## anatase-type ZrO2 (I41/amd)
RPBE results
calculated lowest direct band-gap energy E_dir: 4.157 eV
measured: ZrO2 (monoclinic, P21/c): smallest direct gap = 5.3 eV (electron energy loss spectroscopy)

## w-BN (P63mc)
HSE results
calculated lowest direct band-gap energy E_dir: 9.971 eV
measured: BN (hexagonal (layered), P63/mmc): smallest direct gap = 6.42 eV (film, 300 K, photocurrent excitation spectroscopy)

## InAlO3 (P63/mmc)
PBEsol0 results
calculated lowest direct band-gap energy E_dir: 4.974 eV

## BeBrCl (Ima2), +2% uniaxial strain along [001], other dimensions held
HSE06@PBE results
calculated lowest direct band-gap energy E_dir: 7.031 eV

## PbSi7C8 (#6)
HSE06@PBE results
calculated lowest direct band-gap energy E_dir: 1.890 eV

## Pb2HfTiO6 (#99)
GGA-PBEsol results
calculated lowest direct band-gap energy E_dir: 2.756 eV

## LuGaO3 (#12)
HSE06@PBE results
calculated lowest direct band-gap energy E_dir: 5.042 eV

## CdHgTe2 (#1)
HSE06@PBE results
calculated lowest direct band-gap energy E_dir: 0.809 eV

## W3MoS8 (P-6m2)
PBE+D3(BJ) results
calculated lowest direct band-gap energy E_dir: 1.482 eV
measured: Mo0.25W0.75S2 (alloy, P63/mmc): optical gap = 1.9 eV (1 layer, reflectance contrast at room temperature)

## MgZn2O3 (#164), (0001) biaxial strain, ε = +3%
HSE06@PBE results
calculated lowest direct band-gap energy E_dir: 3.543 eV
measured: MgZn2O3 (alloy, P63mc): band gap = 3.99 eV (film, optical transmission)

## rock-salt SrTe (#225), ε = +2% along [111], all other strain components zero
GW (G0W0@PBE) results
calculated lowest direct band-gap energy E_dir: 3.680 eV
measured: unstrained SrTe (Fm-3m): smallest direct gap = 3.6 eV (optical spectroscopy)

## Cd2PI (#156)
HSE06@PBE results
calculated lowest direct band-gap energy E_dir: 0.841 eV

## Sn2S3Se (Imm2)
r²SCAN results
calculated lowest direct band-gap energy E_dir: 1.047 eV

## hexagonal WO3 (#191), ε = +1.6% along [0001], all other strain components zero
HSE06@PBE results
calculated lowest direct band-gap energy E_dir: 2.980 eV
measured: unstrained WO3 (P21/c): smallest direct gap = 3.5 eV (direct optical gap, photoelectrochemical)

## wurtzite AlAs
HSE06@PBE results
calculated lowest direct band-gap energy E_dir: 2.490 eV
measured: AlAs (F-43m): smallest direct gap = 3.13 eV

## marcasite FeS2 (Pnnm)
PW91 results
calculated lowest direct band-gap energy E_dir: 1.367 eV

## Al8Te4Se3S (#156), (0001) biaxial strain, ε = -3.6%
HSE06@PBE results
calculated lowest direct band-gap energy E_dir: 2.040 eV

## In4Ga4SSe7 (#6), ε = +2.4% along [010], all other strain components zero
HSE06@PBE results
calculated lowest direct band-gap energy E_dir: 0.993 eV

## cubic perovskite PbTiO3, input space group Pmmm, No. 47
HSEsol results
calculated lowest direct band-gap energy E_dir: 2.665 eV

## cubic perovskite PbSnO3
r2SCANh results
calculated lowest direct band-gap energy E_dir: 4.117 eV
measured: PbSnO3 (Fd-3m): band gap = 2.8 eV (powder, UV-vis diffuse reflectance)

## zinc-blende AlP, (110)-plane biaxial strain: +1.6%, cell clamped out of plane
PBE0 results
calculated lowest direct band-gap energy E_dir: 4.376 eV
measured: unstrained AlP (F-43m): smallest direct gap = 3.56 eV (300 K)

## Hg2ZnS3 (I-4m2)
GGA-PBE results
remark: doubtful: the gap is so narrow that the bands may be crossed or inverted
calculated lowest direct band-gap energy E_dir: 0.052 eV

## WMoTe4 (#164), (0001) biaxial strain, ε = +0.75%
LDA results
calculated lowest direct band-gap energy E_dir: 0.859 eV

## SnZnO2 (#99), under an applied pressure of 4 GPa
r2SCAN+D3(BJ) results
calculated lowest direct band-gap energy E_dir: 1.346 eV

## zinc-blende ZnTe
GGA-PBE results
calculated lowest direct band-gap energy E_dir: 1.103 eV
measured: band gap = 2.26 eV (298 K)

## YAlN2 (#115)
GGA-PBEsol results
calculated lowest direct band-gap energy E_dir: 2.168 eV

## moissanite-6H (SiC)
HSE06@PBE results
calculated lowest direct band-gap energy E_dir: 4.187 eV
measured: SiC (cubic, F-43m): smallest direct gap = 6.0 eV (300 K)

## ilmenite-type MgTiO3
GGA-PBEsol results
calculated lowest direct band-gap energy E_dir: 3.607 eV
measured: band gap = 3.7 eV (geikielite)

## TiSi7C8 (P3m1)
GFN1-xTB (tight binding) results
calculated lowest direct band-gap energy E_dir: 0.757 eV

## tetragonal CsPb2Cl5, using the CsPb2Br5 cell parameters
LDA results
calculated lowest direct band-gap energy E_dir: 3.691 eV

## H2ZrTeO6 (#148)
HSE06@PBE results
calculated lowest direct band-gap energy E_dir: 5.048 eV

## In2GaAlS6 (#187), under an applied pressure of 4 GPa
LDA results
calculated lowest direct band-gap energy E_dir: 0.468 eV